DFT results

## orthorhombic CoTe2 (space group Pnnm)
DFT-PBE results
density of states within about 0.4 eV of the Fermi level: 0.735 states/eV per atom
spin polarisation near the Fermi level: 0.26 %
largest spin moment on one atom: 0.249 μB

## Ga₄Te₃S (space group P3m1), (0001) biaxial strain, ε∥ = -2%
HSE06@PBE results
computed widest gap near the Fermi level: 1.027 eV
computed gap between filled and empty levels: 1.027 eV

## β-brass (CuZn), (110) face, 8.2-Å-thick slab
DFT-PBE results
remark: doubtful: it includes the strain energy of another functional's geometry
surface energy: 1.05 J/m²

## indium antimonide(110), 11.7-Å-thick slab
HSEsol results
electron affinity: 3.96 eV
lab value: electron affinity = 4.59 eV (single crystal, (110) face, photoelectric threshold minus gap)

## alpha-titanium monoxide
DFT-PBEsol results
shortest distance between two atoms: 1.971 Å

## WTeCr₂O₁₂ (space group P4)
PET-MAD-S 1.6 (machine-learned potential) results
volume: 12.2 Å³ per atom

## fcc cobalt
WC results
density of states at the Fermi level: 1.178 states/eV per atom
mean Fermi velocity: 3.774 10⁵ m/s
spin polarisation near the Fermi level: -74.84 %
largest spin moment on one atom: 1.666 μB
lab value: Co (cubic close-packed (fcc), nanocrystalline, Fm-3m): ordered moment = 1.8 μB (film, 21.6 nm, for Co, 300 K, SQUID magnetometry)

## α-quartz silica(0001), 5.5-Å-thick slab
DFT-PBEsol results
electron affinity: 4.79 eV
lab value: SiO2 (amorphous): electron affinity = 0.9 eV (300 K, approximate)